Pd₂Ge (P6₃/mmc, #194) by GGA-PBE => volume 15.3 Å3/atom
beta-NiMn, -3% uniaxial strain along [111] by GGA-PBEsol => volume 11.7 Å3/atom [measured: unstrained NiMn (Pm-3m): volume 13.23 Å³/atom (diffraction)]
Mg₃Ti₂O₇ (Cmc2₁, #36), +1.2% biaxial strain in the (001) plane by rigid-ion Morse (force field) => volume 10.4 Å3/atom
SrCaHf₂O₆ (P4/mmm, #123) by GGA-PBEsol => volume 13.6 Å3/atom
ordered Ge₀.₃Si₀.₇ (R3m, #160), at 3 GPa by GGA-PBE => volume 20.7 Å3/atom
pyrargyrite Ag₃SbS₃, -0.8% biaxial strain in the (0001) plane by PET-OMAD-S+D3(BJ) (machine-learned potential) => volume 19.8 Å3/atom [measured: unstrained Ag3SbS3 (R3c): volume 21.91 Å³/atom (diffraction)]
In₃Al₃PAs₅ (P3m1, #156), +1.5% biaxial strain in the (0001) plane by DFT-LDA => volume 25.0 Å3/atom
VGe₃ (Pm3̄n, #223) by CHGNet 0.3.0 (machine-learned potential) => volume 16.5 Å3/atom
Ti₂MoPt (Fm3̄m, #225) by GGA-PBEsol => volume 15.0 Å3/atom
Ga3As2Sb (P3m1) by WC => volume 24.9 Å3/atom
Mg5ZnO6 (Cmmm), at 5 GPa by GGA-PBEsol => volume 9.1 Å3/atom
Al3P2As (P3m1), +1.5% uniaxial strain along [0001] by GGA-PBEsol => volume 21.4 Å3/atom
Ga3AsSb2 (Imm2) by r²SCAN => volume 26.7 Å3/atom
Ga₄N₃Sb (Amm2, #38) by SevenNet-l3i5 (machine-learned potential) => volume 16.5 Å3/atom
MgSnO₂ (P4mm, #99) by PBEsol+D3 => volume 16.6 Å3/atom
HfTa₂ZrSi₄ (Pmm2, #25), -1% biaxial strain in the (001) plane by GGA-PBE => volume 17.0 Å3/atom
Sc₈AlInN₁₀ (P2/m, #10), +4.5% biaxial strain in the (001) plane by PET-MAD-S 1.6 (machine-learned potential) => volume 11.9 Å3/atom
MgS (R3m, #160) by GGA-PBE => volume 23.1 Å3/atom [measured: MgS (Fm-3m): volume 17.61 Å³/atom (diffraction)]
Pb₄Zr₂Sb₂O₁₃ (Imm2, #44) by r²SCAN => volume 14.6 Å3/atom
kesterite Cu₂ZnSnSe₄ (I4̄, #82) by PW91+U => volume 23.9 Å3/atom [measured: Cu2ZnSnSe4 (I-42m): volume 22.93 Å³/atom (diffraction)]
ordered WSe₀.₅Te₁.₅ (P3m1, #156) by rev-vdW-DF2 => volume 24.9 Å3/atom
Sn₂Si₅C₂Ge₅ (R3m, #160), -2% uniaxial strain along [0001] by PET-MAD-S 1.6 (machine-learned potential) => volume 19.6 Å3/atom
WSn₃Te₈ (P6̄m2, #187) by rVV10 => volume 31.3 Å3/atom
AlB₂N₃ (Cm, #8), at 12 GPa by rev-vdW-DF2 => volume 8.4 Å3/atom
SiO₂ (I4/mmm, #139) by GGA-PBE => volume 18.1 Å3/atom [measured: SiO2 (P3221): volume 12.58 Å³/atom (298 K, diffraction)]
Zr₂InS₃ (P3̄m1, #164), at 0.5 GPa by DFT-LDA => volume 20.0 Å3/atom
Pb₂TiMnO₆ (P4/mmm, #123) by DFT-LDA => volume 11.3 Å3/atom
MgCo₆Ge₆ (P6/mmm, #191) by SevenNet-l3i5 (machine-learned potential) => volume 13.2 Å3/atom [measured: volume 13.27 Å³/atom (diffraction)]
MnCoNi₂ (Pmmm, #47) by MEAM (force field) => volume 11.3 Å3/atom
PtCoNi₂Si₈ (P4mm, #99) by PET-OMat-S (machine-learned potential) => volume 13.9 Å3/atom
ordered Mg₀.₂₅Zn₀.₇₅O (P3m1, #156), -2% biaxial strain in the (0001) plane by GGA-PBEsol => volume 11.6 Å3/atom
NbTaN2 (Pmm2) by GGA-PBEsol => volume 10.7 Å3/atom